Simulation summary

According to r²SCAN+U, the iron tungsten oxide Fe2WO6 (P4_2/mnm, No. 136) has a mean atomic volume of 10.7 Å³/atom. Experimentally, Fe2WO6 (Pbcn) has a volume of 10.59 Å³/atom (diffraction).

According to r²SCAN, Mo3ZrB2C2 (Amm2, No. 38) has a compression modulus of 290 GPa.